Computed values

We ran HSE06 on Ta<sub>3</sub>VCo<sub>2</sub> (space group Fmm2) and found that its mean atomic volume is 14.5 Å^3/atom. We ran r2SCAN on ordered MnCo<sub>2</sub>Si<sub>0.5</sub>Ge<sub>0.5</sub> (space group P4/mmm) (-2% biaxial strain in the (001) plane) and found that its lattice strain perpendicular to the (001) planes is 2.297 %. We ran PBEsol on B1 AgCl and found that its Poisson's ratio from the Hill-averaged bulk and shear moduli is 0.435, its polycrystalline longitudinal elastic wave velocity v<sub>l</sub> is 3.384 km/s, its S-wave velocity of the polycrystalline material is 1.149 km/s and its elastic-constant Debye temperature T<sub>D</sub> is 142.9 K. Experiment gives it a Poisson's ratio of 0.41 (cerargyrite), a longitudinal speed of sound of 3.132 km/s (rock salt, 293 K, Hill average of single-crystal constants, ultrasonic pulse), a transverse speed of sound of 1.206 km/s (rock salt, 300 K, Hill average of single-crystal constants, ultrasonic pulse) and a Debye temperature of 180 K. We ran PBEsol on Cs<sub>2</sub>ReF<sub>6</sub> (space group P-3m1) and found that its highest spin moment of any atom is 2.456 μB. We ran r2SCAN on Cd<sub>3</sub>Pb<sub>2</sub>Se<sub>5</sub> (space group Imm2) and found that its computed minimum direct band gap is 1.958 eV. When Mn<sub>2</sub>FeSi (space group F-43m) is calculated with SevenNet-l3i5 (machine-learned potential), the mean atomic volume is 11.1 Å^3/atom. We ran r2SCAN on Pd<sub>5</sub>SnPb (space group P4/mmm) (-0.5% uniaxial strain along [001]) and found that its mean atomic volume is 17.9 Å^3/atom. When Hf<sub>2</sub>ZrNbO<sub>8</sub> (space group P-42m) is calculated with LAK, the E<sub>form</sub> is -3.52 eV atom⁻¹. When CsKLaBiS<sub>4</sub> (space group P2/m) is calculated with r²SCAN+D3(BJ) (remark: doubtful: it includes the strain energy of another functional's geometry), the E<sub>form</sub> is -1.60 eV atom⁻¹. When Ca<sub>4</sub>Au<sub>2</sub>Se (space group P2<sub>1</sub>/m) is calculated with r2SCAN, the computed band gap is 0.00 eV. When SnPtS<sub>4</sub> (space group C2/m) is calculated with SCAN+rVV10, the effective mass of electrons is 0.61 m_0. When Mg6Zn3HgS2Te8 (space group Cm) (-2% biaxial strain in the (100) plane) is calculated with HSE06, the computed minimum direct band gap is 1.295 eV, the elastic strain energy is 5.954 meV/atom and the average of the two in-plane principal stresses (tension taken as positive) is -1.615 GPa. We ran PBEsol+DMFT on ThCr2Si2-type BaPd<sub>2</sub>As<sub>2</sub> (at 3 GPa) and found that its max. long-lived d moment (PM state) is 0.009 μB, its largest unscreened (instantaneous) d-shell local moment is 0.704 μB and its m*/m<sub>band</sub> is 1.021. When ZrN2O6F2 (space group P-3m1) is calculated with rev-vdW-DF2, the E<sub>form</sub> is -1.05 eV atom⁻¹. When hcp Cu (space group P63/mmc) (+1.5% biaxial strain in the (0001) plane) is calculated with SCAN, the computed band gap is 0.00 eV. Measurements on unstrained Cu (Fm-3m) find a band gap of 0 eV (a metal, no gap). When ordered Ga<sub>0.5</sub>Al<sub>0.5</sub>Te<sub>0.125</sub>Se<sub>0.875</sub> (space group P3m1) (-0.75% biaxial strain in the (0001) plane) is calculated with HSE06+D3(BJ), the computed minimum direct band gap is 1.861 eV.